Calculated properties

When Ag₂CuSn in I4̄m2 is calculated with r2SCAN (remark: without LO-TO splitting), the highest phonon wavenumber at q = 0 (without LO–TO splitting) is 157 cm^-1.

When LiGa in Fd-3m (-3% biaxial strain in the (001) plane) is calculated with MACE-MPA-0 (machine-learned potential) (remark: without LO-TO splitting), the highest phonon wavenumber at q = 0 (without LO–TO splitting) is 347 cm^-1.

When AuPd₂InSn₂ in P3̄m1 is calculated with PBEsol (remark: without LO-TO splitting), the highest phonon wavenumber at q = 0 (without LO–TO splitting) is 166 cm^-1.

We ran PBE on PtTe in P6̄m2 (remark: without LO-TO splitting) and found that its highest phonon wavenumber at q = 0 (without LO–TO splitting) is 64 cm^-1. As measured, PtTe (R-3m) has a highest zone-centre phonon of 185.1 cm⁻¹ (film, Raman).

We ran AM05 on B1 potassium fluoride (remark: without LO-TO splitting) and found that its highest phonon wavenumber at q = 0 (without LO–TO splitting) is 170 cm^-1. As measured, KF (Fm-3m) has a highest zone-centre phonon of 185.8 cm⁻¹.

We ran PBEsol on hexagonal lithium peroxide (ε_biax = +1.5% in the (112̄0) plane) (remark: without LO-TO splitting) and found that its highest phonon wavenumber at q = 0 (without LO–TO splitting) is 821 cm^-1. Experimentally, unstrained LiO (P63/mmc) has a highest zone-centre phonon of 790 cm⁻¹ (powder, Raman).

We ran PET-OMat-S (machine-learned potential) on HfN in P63/mmc (on the lattice of NbN) (remark: without LO-TO splitting) and found that its highest phonon wavenumber at q = 0 (without LO–TO splitting) is 650 cm^-1.

When Ti₂InGe in P6₃/mmc is calculated with r2SCAN (remark: without LO-TO splitting), the highest phonon wavenumber at q = 0 (without LO–TO splitting) is 303 cm^-1.

When B2 CoAl in Pm-3m is calculated with LDA (remark: without LO-TO splitting), the highest phonon wavenumber at q = 0 (without LO–TO splitting) is 347 cm^-1.

We ran PBE on gallium antimonide (ε_biax = -1% in the (001) plane) (remark: without LO-TO splitting) and found that its highest phonon wavenumber at q = 0 (without LO–TO splitting) is 218 cm^-1. As measured, unstrained GaSb (zinc blende, F-43m) has a highest zone-centre phonon of 225.6 cm⁻¹ (Raman scattering).

We ran PBEsol on LiGa₂ in Fm3̄m (remark: without LO-TO splitting) and found that its highest phonon wavenumber at q = 0 (without LO–TO splitting) is 424 cm^-1.

We ran MACE-MPA-0 (machine-learned potential) on fluorite-type CoSi2 in Fm-3m (at 5 GPa) (remark: without LO-TO splitting) and found that its highest phonon wavenumber at q = 0 (without LO–TO splitting) is 332 cm^-1.

When Ga₂CS in P6₃/mmc is calculated with PBEsol (remark: without LO-TO splitting), the highest phonon wavenumber at q = 0 (without LO–TO splitting) is 462 cm^-1.

When SnGeSi₄ in I4̄m2 (ε_biax = +4.5% in the (001) plane) is calculated with PBEsol (remark: without LO-TO splitting), the highest phonon wavenumber at q = 0 (without LO–TO splitting) is 415 cm^-1.

We ran PBEsol on NbMo in Cmme (remark: without LO-TO splitting) and found that its highest phonon wavenumber at q = 0 (without LO–TO splitting) is 253 cm^-1.

When SnOS in P2₁3 is calculated with PBEsol (remark: without LO-TO splitting), the highest phonon wavenumber at q = 0 (without LO–TO splitting) is 517 cm^-1.

When Ti₂NbC₂N in I4mm is calculated with r2SCAN (remark: without LO-TO splitting), the highest phonon wavenumber at q = 0 (without LO–TO splitting) is 656 cm^-1.

We ran PBEsol on InAlSb2 in P-4m2 (-1.5% biaxial strain in the (001) plane) (remark: without LO-TO splitting) and found that its highest phonon wavenumber at q = 0 (without LO–TO splitting) is 315 cm^-1.

We ran PBEsol on fergusonite yttrium niobate (remark: without LO-TO splitting) and found that its highest phonon wavenumber at q = 0 (without LO–TO splitting) is 801 cm^-1. When YNbO4 (C2/c) is measured, the highest zone-centre phonon is 832 cm⁻¹ (M fergusonite (monoclinic), Raman-active modes only, Raman spectroscopy).

We ran LDA on In₄P₃Sb in P4̄3m (remark: without LO-TO splitting) and found that its highest phonon wavenumber at q = 0 (without LO–TO splitting) is 305 cm^-1.

When ZrHfN₂ in P6̄m2 is calculated with r2SCAN (remark: without LO-TO splitting), the highest phonon wavenumber at q = 0 (without LO–TO splitting) is 637 cm^-1.

When Ta₂VN₃ in P6̄ is calculated with r2SCAN (remark: without LO-TO splitting), the highest phonon wavenumber at q = 0 (without LO–TO splitting) is 693 cm^-1.

When rock-salt ZrC in Fm-3m (at 2 GPa) is calculated with MACE-MPA-0 (machine-learned potential) (remark: without LO-TO splitting), the highest phonon wavenumber at q = 0 (without LO–TO splitting) is 366 cm^-1. As measured, ZrC (Fm-3m) at ambient pressure has a zone-centre TO phonon of 13 THz (zone-centre optical mode, TO and LO not distinguished).

When MoPt₂ in Immm is calculated with PBEsol (remark: without LO-TO splitting), the highest phonon wavenumber at q = 0 (without LO–TO splitting) is 186 cm^-1.